Simulation summary

Within PET-OMAD-S (machine-learned potential), a 2D form of SnS$_2$ (biaxial in-plane strain ε = +1.2%) is found to have an energy relative to the unstrained cell of 2.899 meV/atom and a mean in-plane stress, positive in tension of 0.990 N/m. Within vdW-DF2, CoAlGe in P4/nmm, No. 129 is found to have a density of states within about 0.2 eV of the Fermi level of 0.423 states/eV per atom, a spin polarisation near the Fermi level of 33.93 %, a largest spin moment on one atom of 0.418 μB, a magnetocrystalline anisotropy (positive for an easy axis) of 0.009 meV/atom, a magnetocrystalline anisotropy per volume (positive for an easy axis) of 0.099 MJ/m³ and an orbital moment of the most magnetic element of 0.020 μB. V$_3$Co in Pm$\bar{3}$n, No. 223 (+3% strain applied along the [110] axis) was studied in HSE03, where its volume equals 12.3 Å³/atom. MgScZn in P4/nmm, No. 129 was studied in HSE06 hybrid DFT, where its density of states within about 0.2 eV of the Fermi level equals 0.550 states/eV per atom. Within DFT (PBEsol), Na$_2$Se in Cmcm, No. 63 (lattice parameters set to Ag$_2$Se values) is found to have a shear modulus (Hill average) of 9.95 GPa, a Young's modulus (Hill average) of 27.07 GPa, a Poisson's ratio (Hill average) of 0.360, a longitudinal speed of sound in a polycrystal of 3.773 km/s and a transverse speed of sound in a polycrystal of 1.765 km/s. Within OFR2, Ba2CaO3 in P-3m1 is found to have a theoretical smallest direct gap of 2.450 eV. Within MACE-MPA-0+D3(BJ) (machine-learned potential), La2ScAlO6 in I4/m is found to have a lowest optical phonon at the zone centre (negative if imaginary) of -119.2 cm⁻¹. RbBrCl$_2$ in R$\bar{3}$m, No. 166 (-1% (0001) biaxial strain) was studied in HSE06 hybrid DFT, where its theoretical band gap equals 3.77 eV. CaBi$_2$NbO$_6$ in R3, No. 146 was studied in r2SCAN meta-GGA, where its volume equals 14.4 Å³/atom. Within MACE-MPA-0 (machine-learned potential), CrPt$_6$Al in P4/mmm, No. 123 is found to have a lowest optical phonon at the zone centre (negative if imaginary) of 72.94 cm⁻¹. Within PET-OMat-S (machine-learned potential), La$_4$Ag$_2$PbGa in R$\bar{3}$m, No. 166 is found to have an energy of formation of -0.45 eV/atom. When AgCuS (Cmcm) is measured, a = 4.06, b = 6.66, c = 7.99 Å (diffraction, on the paper's own axes). When unstrained AgCuS (stromeyerite, Cmcm) is measured, the density is 6.26 g/cm³. Within r2SCAN meta-GGA, AgCuS in Cmcm, No. 63 (-1% (001) biaxial strain) is found to have a lattice constant a of 3.896 Å, a lattice constant b of 6.698 Å, a lattice constant c of 8.350 Å, a density of 6.202 g/cm³, a mean distance to the nearest neighbour of 2.304 Å and a shortest distance from S to its first shell of neighbours of 2.235 Å.